Compound; Symmetry; System; experiment; Functional; V/N [A^3/atom]
rhombohedral BiKSe2; No. 160; at 3 GPa; BiKSe2 (R-3m) at ambient pressure: volume 30.22 Å³/atom (298 K, diffraction); optB88-vdW; 29
rhombohedral BiInTe2; No. 160; -; -; PET-OMAD-S (machine-learned potential); 33